Computed values

Q: What does DFT-r2SCAN give for Nb4W5Mo (space group P4/mmm)?
A: The average volume per atom is 16.6 Å³ per atom.

Q: What does r2SCAN+D3(BJ) give for Hf2TiSe3Te3 (space group P3m1)?
A: The average volume per atom is 26.8 Å³ per atom.

Q: What does DFT-PBEsol give for Zn$_{2}$P$_{2}$O$_{7}$ (space group P2$_{1}$/c)?
A: The average volume per atom is 11.0 Å³ per atom.
In experiments on Zn2P2O7 (C2/c), the volume is 11.02 Å³/atom (350 K, diffraction).

Q: What does DFT-PBEsol give for Mn7Ni (space group Pmmm) (+4.5% biaxial strain in the (001) plane) (remark: doubtful)?
A: The average volume per atom is 11.0 Å³ per atom.

Task: estimate the DFT-r2SCAN result for Cu2Ga2SeTe3 (space group P1).
Answer: average volume per atom 25.9 Å³ per atom

Q: What does MACE-MPA-0 (machine-learned potential) give for CeBiTe (space group P4/nmm)?
A: The average volume per atom is 31.7 Å³ per atom.

Task: estimate the PET-OMAD-S+D3(BJ) (machine-learned potential) result for C$_{20}$H$_{8}$S$_{2}$ (space group P2$_{1}$/c).
Answer: average volume per atom 10.0 Å³ per atom
In experiments on it, the volume is 10.75 Å³/atom (173 K, diffraction).

Task: estimate the vdW-DF2 result for Zn3N2 (space group R-3c).
Answer: average volume per atom 12.5 Å³ per atom

Q: What does PET-OMat-S (machine-learned potential) give for the Fe-Co-Pt compound Fe$_{2}$Co$_{3}$Pt (space group P$\bar{3}$m1) ([0001] axis strained uniaxially by +2.4%)?
A: The average volume per atom is 12.3 Å³ per atom.

Task: estimate the DFT-r2SCAN result for magnesium platinum palladium antimonide (MgPt$_{4}$PdSb) (space group P4/mmm) ((001) biaxial strain, ε = +1.5%).
Answer: average volume per atom 17.1 Å³ per atom

Task: estimate the HSE06+D3 result for B$_{2}$S$_{2}$O$_{9}$ (space group C2).
Answer: average volume per atom 10.8 Å³ per atom

Task: estimate the r2SCAN+D3(BJ) result for Te$_{2}$O$_{3}$F$_{2}$ (space group P$\bar{1}$).
Answer: average volume per atom 14.1 Å³ per atom

Task: estimate the EAM (force field) result for γ′-Co$_{3}$Ta ([111] axis strained uniaxially by -1.5%).
Answer: average volume per atom 12.3 Å³ per atom
In experiments on unstrained Co3Ta (Pm-3m), the volume is 12.36 Å³/atom (diffraction).

Task: estimate the TPSS result for ordered RuAl$_{1.5}$Ga$_{0.5}$ (space group C2).
Answer: average volume per atom 13.9 Å³ per atom

Q: What does DFT-PBEsol give for Mg2ScHg (space group I4/mmm)?
A: The average volume per atom is 21.1 Å³ per atom.

Task: estimate the DFT-PBEsol result for calcium sulfide (CaS) (space group P6$_{3}$/mmc).
Answer: average volume per atom 27.4 Å³ per atom
In the lab, CaS (Fm-3m) shows a volume of 23.03 Å³/atom (diffraction).